Compound, Space group, System, Functional, Result, lab value
Ge1 K2 O2 S1, C2/m, -, r2SCAN, crystal density 2.76 g/cm^3; decomposition energy ΔEd (compound minus competing phases) 34 meV atom⁻¹; E_coh per atom 3.99 eV per atom, -
Cu1 Li3 O4 Tm1, Pmm2, -, r2SCAN, E_form -2.23 eV per atom, -
γ-silver sulfoiodide, -, -, r2SCAN, total magnetic moment per atom 0.00 μB per atom, -
Au2 Cu1 Mg1, Fm-3m, -, r2SCAN, total magnetic moment per atom 0.00 μB per atom, -
PbFCl-type yttrium sulfofluoride, -, -, HSE06, theoretical minimum direct energy gap 2.26 eV, -
Hg1 Pd3 Se2 Tl1, R-3m, -, "PBEsol, quasi-harmonic to first order", "PBEsol coefficient of linear thermal expansion (CLTE) at 300 K, averaged over the three axes 16.4 10⁻⁶/K; average αL (PBEsol, 300–1000 K) 16.9 10⁻⁶/K; average Grüneisen parameter at 300 K (PBEsol) 1.83", -
PbCN2, Pnma, -, "r2SCAN, of the electrons alone, at long wavelengths", refractive index 2.352; birefringence Δn 0.635, -
C2 Li3 N3 O1, R3m, -, HSE06, theoretical minimum direct energy gap 4.21 eV; crystal density 1.61 g/cm^3, -
Ca1 Ga2 Pd1, Cmcm, -, r2SCAN, total magnetic moment per atom 0.00 μB per atom, -
Zr8Nb2Sb7, P-31m, -, PBEsol, total magnetic moment per atom 0.00 μB per atom, -
As1 Cl1 Te1, C2/m, -, rev-vdW-DF2, atomic volume 26.8 Å3/atom, -
Pt2 Sr1 Zn2, I4/mmm, -, r2SCAN, crystal density 10.25 g/cm^3; decomposition energy ΔEd (compound minus competing phases) 14 meV atom⁻¹; E_coh per atom 3.97 eV per atom; DOS at the Fermi level 0.32 per eV per atom, -
TlNdS2, Fd-3m, -, r2SCAN, crystal density 6.13 g/cm^3; decomposition energy ΔEd (compound minus competing phases) 27 meV atom⁻¹, -
F3 K1 Tl2, I4/mmm, -, HSE06, theoretical bandgap 3.65 eV, -
ordered Rb0.5Na0.5Br, Fd-3m, -, r2SCAN+rVV10, crystal density 3.44 g/cm^3; decomposition energy ΔEd (compound minus competing phases) 30 meV atom⁻¹; E_coh per atom 3.09 eV per atom, -
Cu1 Li2 O4 U1, I4/mmm, -, r2SCAN+U, total magnetic moment per atom 0.00 μB per atom, -
Cr1 N3 Rb3, C2/m, -, r2SCAN, atomic volume 20.5 Å3/atom, -
CuBC4N4, P-43m, -, r2SCAN+rVV10, atomic volume 15.5 Å3/atom, -
Ca2 I3 In1 Te2, P3m1, -, HSE06, theoretical minimum direct energy gap 1.45 eV, -
O2 P1, Pnma, -, HSE06, total magnetic moment per atom 0.00 μB per atom, -
Ca1 Li1 N1, F-43m, -, r2SCAN+rVV10, E_form -0.77 eV per atom, "Ca1 Li1 N1 (Pnma): formation enthalpy -217 kJ/mol (powder, high-temperature oxide melt drop solution calorimetry)"
B1 Cl1 Zr2, P6_3/mmc, -, PBEsol, bulk resistivity at room temperature 23.0 μΩ-cm, -
Ca1 Cl4 Hg1, P-1, -, r2SCAN+rVV10, atomic volume 26.9 Å3/atom, -
Ba1 H2 Pd1, P4/mmm, -, PBEsol, crystal density 6.75 g/cm^3; DOS at the Fermi level 0.40 per eV per atom, -
Co1 H6 Na3, R-3, -, r2SCAN, total magnetic moment per atom 0.00 μB per atom, -
PbFCl-type lanthanum fluoroselenide, -, temperature: 300, PBEsol, "lattice thermal conductivity along the most conductive direction at 300 K from the Boltzmann transport equation with PBEsol 4.22 W/(m K); PBEsol lattice thermal conductivity along the least conductive direction at 300 K 3.85 W/(m K); κL,max/κL,min (PBEsol, 300 K) 1.1; directionally averaged isotopically pure lattice thermal conductivity κ_lat at 300 K from the Boltzmann transport equation with the PBEsol functional 4.13 W/(m K); average fractional linewidth Γ/ω at T = 300 K from the phonon BTE with PBEsol force constants 2.5 %; phonon mean free path at 50% cumulative lattice thermal conductivity at 300 K (BTE, PBEsol) 16.3 nm", -
Cs1 Ni1 Se3 Ta1, Cmcm, no spin, r2SCAN+rVV10, atomic volume 24.0 Å3/atom, -
P1 Si21 Tc13 Zn1, P-1, -, r2SCAN, total magnetic moment per atom 0.00 μB per atom, -
α-rubidium azide, -, -, HSE06, theoretical bandgap 5.60 eV, -
Cu2 Li2 Na1 S3, R-3m, -, r2SCAN+rVV10, E_form -0.96 eV per atom, -
hydrogen bromide (HBr), Cmc2_1, -, HSE06, total magnetic moment per atom 0.00 μB per atom, -
Ba2 S6 Th1, P4_2/nmc, -, r2SCAN+rVV10, atomic volume 26.9 Å3/atom, "volume 26.68 Å³/atom (100 K, diffraction)"